DFT results

[PBE+D3] zinc-blende InSb [F-43m], -1% uniaxial strain along [110]: atomic volume = 35.8 A^3/atom [measured: unstrained InSb (F-43m): volume = 34.12 Å³/atom (diffraction)]
[PBE+D3(BJ)] MoSeTe [P-6m2]: formation enthalpy = -0.45 eV per atom
[EAM (force field)] FePtNi2 [Pmmm, orthorhombic], (001) plane strained biaxially by +2.4%, remaining dimensions unchanged: E(ε) − E(0) = 16.65 meV per atom, average in-plane normal stress (+ tensile, − compressive) = 9.019 GPa
[DFT-PBEsol] Sr2PbSnO6 [P4/mmm]: D_calc = 6.949 g cm⁻³, mean NN distance = 2.222 Å, length of lattice vector a = 5.865 Å, length of lattice vector c = 4.148 Å, mean distance between the strontium site and the 12 closest atoms = 2.933 Å
[PET-OMat-S (machine-learned potential)] NaLiV2O6 [C2/c], -2% biaxial strain in the (001) plane: atomic volume = 14.0 A^3/atom [measured: unstrained NaLiV2O6 (C2/c): volume = 13.27 Å³/atom (diffraction)]
[DFT-PBE] Ba3ZnP2S [P4/mmm, tetragonal], P = 1.5 GPa (remark: without LO-TO splitting): highest-frequency Γ mode without LO–TO splitting = 417 cm^-1
[DFT-PBE] InBPAs [Pmm2]: theoretical VBM–CBM gap = 0.00 eV
[PET-OMat-S (machine-learned potential)] AlNbCo6 [P4/mmm, tetragonal]: formation enthalpy = -0.17 eV per atom
[DFT-PBEsol] Cu3Mn3BiSb2 [P3m1, trigonal]: theoretical VBM–CBM gap = 0.00 eV
[DFT-PBE] Cs2TlAuBr6 [Fm-3m], on the lattice of Cs2TlBiBr6: electronic DOS in a window of about ±0.2 eV centered on the Fermi energy = 0.608 states/eV per atom
[DFT-PBEsol] TlSr2AsCl2 [P-6m2, hexagonal], lattice fixed to that of KSr2AsCl2: theoretical VBM–CBM gap = 0.00 eV
[DFT (LDA)] MoTe2, sheet: E_vac − E_CBM = 3.90 eV
[rev-vdW-DF2] PbMgS2 [P-6m2, hexagonal] (remark: doubtful): electronic DOS in a window of about ±0.2 eV centered on the Fermi energy = 0.150 states/eV per atom
[mBJ] YLuO3 [R3c, rhombohedral], uniaxial strain ∥ [11-20]: +1.5%: theoretical minimum direct energy gap = 6.643 eV
[DFT-PBE] MgNiTe4 [P21/c, monoclinic] (remark: doubtful: it includes the strain energy of another functional's geometry): formation enthalpy = -0.27 eV per atom
[DFT-r2SCAN] BaSrMn2O6 [Fm-3m, cubic] (remark: not the ground state): net magnetization = 0.62 Bohr magnetons per atom
[DFT-PBE] α′-Ga2S3 [Cc, monoclinic]: length of lattice vector a = 11.44 Å, lattice constant b = 6.550 Å, length of lattice vector c = 7.126 Å, D_calc = 3.424 g cm⁻³, mean NN distance = 2.271 Å, interaxial angle β in the conventional cell = 121.1 ° [measured: a = 11.117, b = 6.404, c = 7.03 Å (powder, X-ray diffraction, on the paper's own axes), density = 3.7 g/cm³]
[DFT-PBEsol] α-quartz SiO2 [P3221, trigonal], +2% strain along [11-20], no Poisson relaxation: theoretical minimum direct energy gap = 5.937 eV [measured: unstrained SiO2 (P42/mnm): optical gap = 8.75 eV (single crystal, 290 K, optical absorption threshold)]
[MACE-MPA-0 (machine-learned potential)] LuGaSn [Imma]: atomic volume = 23.6 A^3/atom
[DFT-PBEsol] HfTi8 [Amm2], -1% biaxial strain in the (001) plane: theoretical VBM–CBM gap = 0.00 eV
[DFT-PBEsol] cubic fluorite SnO2: Hill-averaged shear modulus GH = 61.32 GPa, polycrystalline Young's modulus (Hill) = 166.6 GPa, second-order elastic constant C11 = 479.9 GPa, second-order elastic constant C12 = 54.60 GPa, second-order elastic constant C44 = 17.23 GPa, ν_VRH = 0.359 [measured: SnO2 (P42/mnm): shear modulus = 98 GPa (polycrystal, ultrasonic), Young's modulus = 233 GPa, Poisson's ratio = 0.29 (single crystal, Voigt-Reuss-Hill average of ultrasonic elastic constants)]
[DFT-PBEsol] Bi2RuAlO6 [Fm-3m, cubic], P = 6 GPa: electronic DOS in a window of about ±0.2 eV centered on the Fermi energy = 0.426 states/eV per atom, electron spin polarization in an energy window around EF = -15.11 %
[PBE+D3(BJ)] w-BN [P63mc]: formation enthalpy = -1.26 eV per atom [measured: formation enthalpy = -262 kJ/mol (w-BN (wurtzitic), 298 K, derived from measured w-BN to h-BN transformation enthalpy, differential scanning calorimetry)]
[DFT-r2SCAN] LiSbVO4 [P4322]: net magnetization = 0.14 Bohr magnetons per atom
[PET-OMat-S (machine-learned potential)] Mg3Mn [Pm-3m, cubic]: frequency of the lowest Γ-point optical mode (negative values denote imaginary frequencies) = 157.2 cm^-1
[DFT-r2SCAN] AuSn3 [Fm-3m]: electronic DOS in a window of about ±0.2 eV centered on the Fermi energy = 0.452 states/eV per atom
[DFT-PBE] In4AlP5 [Imm2], -2.4% biaxial strain in the (100) plane: longest In–X distance (X = first-shell neighbor) = 2.556 Å, ε⊥ (normal to the (100) plane) = 1.708 %
[vdW-DF-cx] NbReS4 [P-6m2, hexagonal]: net magnetization = 0.02 Bohr magnetons per atom
[DFT-PBEsol] In4Sb3Bi [Pmm2], +1.5% shear strain between [010] and [001]: theoretical VBM–CBM gap = 0.00 eV
[PBE0+D3(BJ)] Mg6S2Se3Te [P3m1]: theoretical VBM–CBM gap = 3.15 eV
[SevenNet-l3i5 (machine-learned potential)] Li4SnS3O [Cmc21, orthorhombic]: Hill-averaged shear modulus GH = 17.99 GPa, polycrystalline Young's modulus (Hill) = 46.68 GPa, ν_VRH = 0.297, isotropic aggregate VP = 4.813 km s⁻¹, isotropic aggregate VS = 2.586 km s⁻¹, ΘD (elastic) = 329.6 K
[DFT-r2SCAN] TaNb2VO10 [Amm2, orthorhombic]: formation enthalpy = -2.73 eV per atom